{"formula": "ordered Ge₀.₂Si₀.₈C", "sg": "I-4", "xc": "r2SCAN", "remark": "doubtful", "κph ∥ c at room temperature [W/(m·K)]": 155.6}
{"formula": "ordered ZnS₀.₂₅Se₀.₂₅Te₀.₅", "sg": "P3m1", "xc": "Stillinger-Weber (force field)", "remark": "without LO-TO splitting", "top zone-centre optical mode [cm⁻¹]": 414}
{"formula": "SrAg2S2", "sg": "I4/mmm", "xc": "PBEsol", "calculated lowest direct bandgap [eV]": 0.801}
{"formula": "CClN", "sg": "Pmmn", "case": "under 3 GPa", "xc": "PET-OMAD-S+D3(BJ) (machine-learned potential)", "remark": "without LO-TO splitting", "top zone-centre optical mode [cm⁻¹]": 2232, "expt.": "CClN (Pmmn) at ambient pressure: highest zone-centre phonon = 2210 cm⁻¹ (polycrystal, 78 K, Raman)"}
{"formula": "ordered Al₀.₅In₀.₅GaNAs", "sg": "Pm", "xc": "HISS", "energy of mixing ΔE_mix (reference states: InGaNAs and AlGaNAs, both in space group Pmc21) [meV atom⁻¹]": 27.93}
{"formula": "PbN₃Cl", "sg": "P2₁/m", "case": "ε_[001] = +0.8%, uniaxial", "xc": "r2SCAN", "lowest optical phonon frequency at Γ (imaginary shown as negative) [cm⁻¹]": 27.53, "mean electronic dielectric constant ε∞": 4.853, "orientationally averaged refractive index in the long-wavelength limit": 2.203}
{"formula": "CsNaHgTe₂", "sg": "I-4m2", "xc": "mBJ", "electron effective mass m* [m₀]": 0.21}
{"formula": "PtCo₄Pd", "sg": "P2/m", "case": "lattice parameters set to MnCo₄Pd values", "xc": "r2SCAN", "lowest optical phonon frequency at Γ (imaginary shown as negative) [cm⁻¹]": 75.63}